First-principles data

With GGA-PBE, we obtain for CaSr2Cl6 in I4/mmm a ρ of 2.638 g cm⁻³, a mean NN distance of 2.814 Å, a lattice parameter a of 5.457 Å, a lattice constant c of 18.09 Å and a ⟨d_NN⟩ (Sr site, 4-fold coordination) of 2.971 Å.
Calculations on Hf4VTa5Si6 in P3 with DFT-LDA yield an electronic density of states near the Fermi level (within about 0.4 eV) of 0.688 states/eV per atom.
With GGA-PBEsol, we obtain for a two-dimensional crystal of TiZrHfS6 an ionisation energy of 6.25 eV.
Calculations on tetragonal hafnium oxide (+1.6% [100] uniaxial strain) with r²SCAN yield an E_strained − E_unstrained of 2.064 meV atom⁻¹ and an applied uniaxial stress (σ > 0 for tension) of 3.722 GPa.
Calculations on ramsdellite MnO2 in Pnma with r²SCAN yield a magnetization M of 0.00 μB per atom.
With GGA-PBEsol, we obtain for a two-dimensional crystal of BiSnSbSe4 a lowest zone-centre optic mode frequency (negative when imaginary) of 31.18 cm⁻¹.
With SevenNet-0 (machine-learned potential), we obtain for GeHf2N4 in R3m a Hill-averaged shear modulus G_H of 39.66 GPa, a VRH-averaged elastic modulus E of 111.5 GPa, an elastic constant C11 of 295.3 GPa, an elastic constant C12 of 157.8 GPa, an elastic constant C13 of 141.6 GPa and an elastic constant C33 of 294.1 GPa.
Calculations on LiInO in P4/mmm with r²SCAN yield an electronic density of states near the Fermi level (within about 0.2 eV) of 0.124 states/eV per atom.
Calculations on Ga6AsSb5 in Cm (applied [001]–[010] shear of +2.25%) with DFT-LDA yield an E_strained − E_unstrained of 1.015 meV atom⁻¹ and a shear component of the stress tensor of 0.555 GPa.
Calculations on Pt6MgSrO8 in Pm-3 with GGA-PBE yield a ρ of 11.74 g cm⁻³, a mean NN distance of 2.129 Å, a lattice parameter a of 5.844 Å and a ⟨d_NN⟩ (Sr site, 8-fold coordination) of 2.702 Å.
Calculations on indium monotelluride in C2/m with DFT-LDA yield a Hill-averaged shear modulus G_H of 14.50 GPa, a VRH-averaged elastic modulus E of 37.28 GPa, a relative energy E_rel (reference: R3m structure) of 9.77 meV atom⁻¹ and an isotropic Poisson ratio (VRH) of 0.286.
With r²SCAN, we obtain for ordered Cd0.5Zn0.5O in Pmc21 (P1 configuration, 67% heteroatomic pairs) a relative energy vs. the Cm ordering with 58% heteroatomic pairs of -19.46 meV atom⁻¹.
With r²SCAN, we obtain for V4SrCs2O12 in P4/mmm (-1.5% [001] uniaxial strain) a hole effective mass (harmonic mean over directions) of 2.641 mₑ, an E_strained − E_unstrained of 0.960 meV atom⁻¹ and an applied uniaxial stress (σ > 0 for tension) of -1.008 GPa.
With GGA-PBEsol, we obtain for InBNP in R3m (remark: doubtful: it includes the strain energy of another functional's geometry) a ΔH_f of -0.22 eV per atom.
With GGA-PBEsol, we obtain for Pt2Ti2GeSi in P-4m2 an atomic volume of 16.9 A^3/atom.
With SevenNet-0 (machine-learned potential), we obtain for Tl2RbBiI6 in Fm-3m (on the lattice of Cs2RbBiI6) (remark: without LO-TO splitting) a highest Γ-point phonon frequency of 129 cm⁻¹.
Calculations on AlIn2P2As in I-4m2 with GFN1-xTB (tight binding) (remark: without LO-TO splitting) yield a highest Γ-point phonon frequency of 364 cm⁻¹.
With vdW-DF2, we obtain for Sn4S3Se2Te3 in Pm (-3.6% uniaxial strain along [010], other dimensions held) (remark: doubtful: it includes the strain energy of another functional's geometry) an E_strained − E_unstrained of 60.70 meV atom⁻¹.
Calculations on GeSi3C3Sn in P3m1 with rev-vdW-DF2 yield an electronic density of states near the Fermi level (within about 0.2 eV) of 0.240 states/eV per atom.
Calculations on alpha-PbO in P4/nmm (+2.25% biaxial strain in the (001) plane, other dimensions held) with rev-vdW-DF2 yield a mean NN distance of 2.364 Å, a shortest Pb nearest-neighbour distance of 2.364 Å and a longest Pb–neighbour distance in the first coordination sphere of 2.364 Å.
Calculations on Ti2CaBaO6 in Imm2 (biaxially strained by -2% in the (001) plane) with GGA-PBEsol yield a longest O–neighbour distance in the first coordination sphere of 1.933 Å and an out-of-plane strain normal to (001) of 1.576 %.
With GGA-PBE, we obtain for Zn3Cd2Mg3O8 in P3m1 (-3% [1-100] uniaxial strain) a calculated minimum direct energy gap of 0.617 eV.
With GGA-PBEsol, we obtain for Cd2AsBr in R-3m (fixed Cd2AsI cell) an electronic density of states near the Fermi level (within about 0.2 eV) of 0.232 states/eV per atom and an average Fermi velocity of 5.582 10⁵ m/s.
Calculations on ordered Hf0.25Zr0.75O2 in R-3m with SevenNet-0 (machine-learned potential) yield an atomic volume of 11.3 A^3/atom.
Calculations on M'-YTaO4 in P2/c (-1.5% biaxial strain in the (100) plane) with GGA-PBEsol yield a calculated minimum direct energy gap of 4.373 eV. As measured, unstrained YTaO4 (C2/c) has a band gap of 5.0 eV (transmittance).
Calculations on Pt2LaZn in P4/mmm with PET-OMat-S (machine-learned potential) yield a bulk modulus K of 104 GPa.
Calculations on a sheet of Bi2Sb2Te3Se3 with DFT-LDA yield an ionisation energy of 5.38 eV.
Calculations on PtRh in R-3m (biaxially strained by -1.6% in the (0001) plane) with r²SCAN yield an atomic volume of 14.3 A^3/atom.
With GGA-PBEsol, we obtain for Ir2Sb in Fm-3m a ΔH_f of 0.19 eV per atom.
With r²SCAN+rVV10, we obtain for NiRu in P3m1 (remark: doubtful: it includes the strain energy of another functional's geometry) a ΔH_f of 0.17 eV per atom.
With PBEsol+D3, we obtain for Al2GaPAs2 in P3m1 a m_e* of 0.33 mₑ.
Calculations on ordered Ge0.5Si0.5C in R3m (biaxially strained by +0.5% in the (11-20) plane) with optB88-vdW yield an atomic volume of 11.5 A^3/atom.